Simulation summary

compound & space group & theory & formation energy [eV/atom] & lab value \\
\hline
K2PtF6 & P-3m1 & DFT-PBE & -2.16 & formation enthalpy -2055 kJ/mol (at 298 K, by solution calorimetry) \\
distrontium cerate & I4/mmm & DFT-PBE & -2.91 & - \\
Sr2CuMnO6 & Fm-3m & DFT-r2SCAN & -2.02 & - \\
PbBi$_2$O$_6$ & P$\bar{3}$1m & DFT-r2SCAN & -0.99 & - \\
AgNi$_4$O$_5$ & C2/m & DFT-r2SCAN & -0.90 & - \\
GdInF6 & R-3 & DFT-r2SCAN & -3.54 & - \\
rubidium ferrite & R$\bar{3}$c & r2SCAN+U & -1.77 & - \\
RbReF5 & P4/mmm & DFT-r2SCAN & -2.56 & - \\
Tl$_4$Cu$_3$F$_{12}$ & P$\bar{1}$ & DFT-PBE & -1.64 & - \\
PtAl2Br8 & C2/m & r2SCAN+rVV10 & -0.95 & - \\
Pt$_5$RhO$_8$ & P$\bar{4}$m2 & DFT-PBEsol & -0.54 & - \\
PrMg$_2$Au$_4$ & I4/mmm & r2SCAN+rVV10 & -0.72 & - \\
Na$_2$TiO$_3$ & C2/c & DFT-HSE06 & -2.51 & Na2TiO3 (phase not stated): formation enthalpy -1591.2 kJ/mol (298 K) \\
Fe2As & Amm2 & DFT-r2SCAN & 0.05 & - \\
scandium arsenate & I4$_1$/a & DFT-PBE & -2.20 & - \\
In2Mo3O12 & C2 & DFT-PBE & -1.81 & - \\